{"formula": "BaTi2SnO6", "sg": "P4/mmm", "xc": "LDA", "calculated band gap [eV]": 1.4}
{"formula": "Zn6LaSc", "sg": "P4/mmm, tetragonal", "xc": "r2SCAN", "density [g/cm³]": 6.656, "mean distance to the nearest neighbour [Å]": 2.808, "lattice constant a [Å]": 4.651, "lattice constant c [Å]": 6.645, "mean distance from the Zn site to its first shell of neighbours [Å]": 3.030}
{"formula": "Na2Cr2O7", "sg": "C2/m", "xc": "PBEsol", "formation energy [eV/atom]": -1.9, "lab value": "Na2Cr2O7 (P-1): formation enthalpy -1978.6 kJ/mol (298 K)"}
{"formula": "Au7Cu2", "sg": "P-31m, trigonal", "xc": "SevenNet-l3i5 (machine-learned potential)", "volume [Å³/atom]": 17}
{"formula": "Ruddlesden-Popper Ba2ZrO4", "sg": "I4/mmm, tetragonal", "xc": "PBEsol", "bulk modulus [GPa]": 118}
{"formula": "WCo2Al3", "sg": "P4/mmm, tetragonal", "xc": "r2SCAN", "density of states within about 0.2 eV of the Fermi level [states/eV per atom]": 0.563, "elastic constant C11 [GPa]": 372.9, "elastic constant C12 [GPa]": 73.14, "elastic constant C13 [GPa]": 189.1, "elastic constant C33 [GPa]": 183.7, "elastic constant C44 [GPa]": 135.1}
{"formula": "H3GaNF3", "sg": "Aem2, orthorhombic", "xc": "HSE06@PBE", "calculated smallest direct gap [eV]": 7.640}
{"formula": "UAs", "sg": "P63/mmc, hexagonal", "xc": "HSE06", "volume [Å³/atom]": 32, "lab value": "UAs (Fm-3m): volume 23.96 Å³/atom (diffraction)"}
{"formula": "C36H32O4", "sg": "P-1", "case": "at 1 GPa", "xc": "HSE06+D3(BJ)", "calculated band gap [eV]": 4.2}
{"formula": "La2NiO4", "sg": "Cmce", "case": "at 2.5 GPa", "xc": "PBEsol", "magnetic moment [μB/atom]": 0.1}
{"formula": "TiZnGa", "sg": "P63/mmc, hexagonal", "xc": "PBEsol", "density of states within about 0.2 eV of the Fermi level [states/eV per atom]": 0.406}
{"formula": "Xe", "sg": "P63/mmc", "case": "-2.4% biaxial strain in the (0001) plane", "xc": "LDA", "energy relative to the unstrained cell [meV/atom]": 3.959, "mean in-plane stress, positive in tension [GPa]": -0.455}
{"formula": "LuScO3", "sg": "R3m, rhombohedral", "xc": "SevenNet-l3i5+D3(BJ) (machine-learned potential)", "bulk modulus [GPa]": 162}
{"formula": "Pb3Te2Br2", "sg": "C2/m, monoclinic", "case": "+1.5% biaxial strain in the (001) plane", "xc": "rVV10", "calculated smallest direct gap [eV]": 1.002}
{"formula": "ZrNbCN", "sg": "Pmma, orthorhombic", "case": "+1% biaxial strain in the (001) plane", "xc": "AM05", "reflectance at 589 nm [%]": 35.12, "refractive index at 589 nm": 2.527, "extinction coefficient at 589 nm": 1.772, "refractive index at 193 nm": 2.095, "extinction coefficient at 193 nm": 2.149}
{"formula": "CuAgGeS3", "sg": "Cm", "case": "-1.5% biaxial strain in the (001) plane", "xc": "r2SCAN", "energy relative to the unstrained cell [meV/atom]": 2.450, "mean in-plane stress, positive in tension [GPa]": -1.227}
{"formula": "CrPt9Au2", "sg": "P4/mmm, tetragonal", "xc": "MACE-MPA-0 (machine-learned potential)", "lowest optical phonon at the zone centre (negative if imaginary) [cm⁻¹]": 46.58}
{"formula": "CdZnTe2", "sg": "Pmn21", "xc": "PBEsol+D3", "remark": "doubtful: it includes the strain energy of another functional's geometry", "energy relative to the I-42d order [meV/atom]": 4.149}
{"formula": "rutile-type RuO2", "case": "+4.5% shear strain between [100] and [001]", "xc": "TPSS", "reflectance at 589 nm [%]": 44.91, "refractive index at 589 nm": 0.621, "extinction coefficient at 589 nm": 1.372, "refractive index at 193 nm": 2.202, "extinction coefficient at 193 nm": 1.242}
{"formula": "cubic perovskite BaVO3", "case": "+1.5% uniaxial strain along [111]", "xc": "MACE-MPA-0 (machine-learned potential)", "volume [Å³/atom]": 13}
{"formula": "Ca2AlNbO6", "sg": "Fm-3m, cubic", "xc": "r2SCAN", "shear modulus (Hill average) [GPa]": 113.7, "Young's modulus (Hill average) [GPa]": 284.7, "elastic constant C11 [GPa]": 348.5, "elastic constant C12 [GPa]": 113.4, "elastic constant C44 [GPa]": 111.1}
{"formula": "SnSeO", "sg": "P31, trigonal", "case": "-0.5% biaxial strain in the (0001) plane", "xc": "MACE-MPA-0+D3(BJ) (machine-learned potential)", "energy relative to the unstrained cell [meV/atom]": 0.138, "mean in-plane stress, positive in tension [GPa]": -0.181}
{"formula": "PaRu2In", "sg": "Fm-3m, cubic", "xc": "PET-MAD-S 1.6 (machine-learned potential)", "bulk modulus [GPa]": 159}
{"formula": "SrK6F8", "sg": "R-3, rhombohedral", "xc": "r2SCAN", "electron effective mass [m_e]": 0.57}